Computed values

We ran r2SCAN on HfZr$_{2}$O (C2) (under 12 GPa pressure) and found that its d$_{max}$ from Zr to its first coordination shell is 2.240 angstrom and its change in cell volume is -6.829 %. We ran PBEsol on Rb$_{2}$VBr$_{5}$ (I4mm) (remark: doubtful: the average over energy may be far from the value at the Fermi level itself, and can even change the other way) and found that its N(E) within ~0.2 eV of E$_{F}$ is 0.830 states/eV per atom. When C$_{14}$H$_{14}$B$_{2}$N$_{2}$O$_{12}$Pt (P-1) (under 6 GPa pressure) is calculated with HSE06+D3(BJ), the theoretical direct gap E$_{g}$,dir is 2.497 eV. When SrCaAg$_{2}$F$_{8}$ (I422) is calculated with OFR2 (remark: doubtful: it includes the strain energy of another functional's geometry), the formation energy is -2.52 eV/atom. When C4H4O2 (P-1) (at 2 GPa) is calculated with HSE06+D3, the theoretical direct gap E$_{g}$,dir is 5.295 eV. When TiPt$_{9}$Cu$_{2}$ (I4/mmm) (ordered, space group I4/mmm, 67% unlike pairs) is calculated with MACE-MPA-0 (machine-learned potential), the G$_{H}$ is 84.38 GPa, the polycrystalline Young's modulus (Hill) is 224.6 GPa, the highest Gamma-point phonon wavenumber of the calculated cell is 216.3 cm^-1, the energy relative to the ordered P4/mmm structure is 15.76 meV atom⁻¹, the ν$_{VRH}$ is 0.331 and the longitudinal sound velocity v$_{l}$ (polycrystalline) is 4.326 km s⁻¹. When MnGeF$_{6}$ (P-1) is calculated with r2SCAN, the volume per atom is 12.7 Å3/atom. When Sc2TeN (P4/mmm) is calculated with PBEsol, the bulk elastic modulus is 100 GPa. When NbPt$_{3}$ (I4/mmm) (-1.2% (001) biaxial strain) is calculated with CHGNet 0.3.0 (machine-learned potential), the ΔE vs. the undeformed cell is 0.993 meV atom⁻¹ and the average in-plane stress (tensile positive) is -0.884 GPa. When Mg$_{2}$B$_{3}$ (C2/m) is calculated with mTASK, the N(E) within ~0.2 eV of E$_{F}$ is 0.338 states/eV per atom. When MnV$_{2}$S$_{2}$Se$_{2}$ (C2/m) (120° spiral spin structure) is calculated with PBEsol, the N(E) within ~0.4 eV of E$_{F}$ is 0.906 states/eV per atom, the highest spin moment of any atom is 2.247 μB and the energy relative to the solution from a ferromagnetic initial guess is 66.09 meV per Mn atom. When Ga$_{5}$H$_{9}$ (I4mm) (under 0.5 GPa pressure) is calculated with TASK, the median photon energy of the optical transitions is 6.782 eV. When Co$_{3}$Ni$_{2}$Cu$_{2}$ (C2/m) is calculated with r2SCAN, the formation energy is 0.06 eV/atom. When Nb$_{4}$Mo$_{3}$Ni$_{2}$ (P-3m1) (uniaxial strain ∥ [1-100]: -1.5%) is calculated with HSE06, the N(E) within ~0.2 eV of E$_{F}$ is 0.638 states/eV per atom, the ΔE vs. the undeformed cell is 2.137 meV atom⁻¹ and the uniaxial stress σ (positive in tension) is -2.993 GPa. When Sr$_{4}$Ir$_{4}$Ga$_{2}$SiGe (I4mm) is calculated with r2SCAN, the volume per atom is 23.3 Å3/atom. When SnS (Imm2) (uniaxial strain ∥ [001]: -1%) is calculated with rev-vdW-DF2, the theoretical band gap is 0.00 eV. As measured, unstrained SnS (Pnma) has a band gap of 1.1 eV. When SrZrO$_{3}$ (Cmcm) (under 5 GPa pressure) is calculated with PET-MAD-S 1.6 (machine-learned potential), the volume per atom is 13.5 Å3/atom. In experiments on SrZrO3 (Pnma) at ambient pressure, the volume is 13.79 Å³/atom (diffraction). We ran SOGGA on L12 VCo$_{3}$ (+3% (111) biaxial strain) and found that its volume per atom is 10.8 Å3/atom. As measured, unstrained VCo3 (P6/mmm) has a volume of 11.21 Å³/atom (diffraction). We ran WC on Mn$_{4}$NiAl$_{5}$ (P4/mmm) and found that its magnetization M is 0.93 μB per atom. When Ni0.2Mn0.8Al (alloy, Pm-3m) is measured, the saturation moment per atom is 0.62 μB (4 K, vibrating sample magnetometry). We ran PET-MAD-S 1.6 (machine-learned potential) on Na$_{2}$MgHgF$_{6}$ (R3) (ordered, space group R3, 77% unlike pairs) and found that its elastic modulus C$_{44}$ is 24.30 GPa, its highest Gamma-point phonon wavenumber of the calculated cell is 520.8 cm^-1, its energy measured from that of the R3 ordering with an unlike-pair fraction of 100% is -4.547 meV atom⁻¹, its ν$_{VRH}$ is 0.342, its longitudinal sound velocity v$_{l}$ (polycrystalline) is 4.367 km s⁻¹ and its polycrystalline shear wave velocity is 2.139 km s⁻¹. When TlMnOSe (P4/nmm) is calculated with r2SCAN+rVV10, the magnetization M is 0.98 μB per atom. When MgZrRuRh (P-42m) is calculated with PBEsol (remark: doubtful), the energy relative to the ordered F-43m structure is 13.47 meV atom⁻¹. We ran LDA on Pt$_{2}$CuAl$_{4}$ (I4/mmm) and found that its volume per atom is 14.6 Å3/atom. We ran r2SCAN on CaPdO$_{3}$ (P6$_{3}$/mmc) (under 12 GPa pressure) and found that its harmonic average of the effective mass of holes over crystal directions is 1.923 m_0.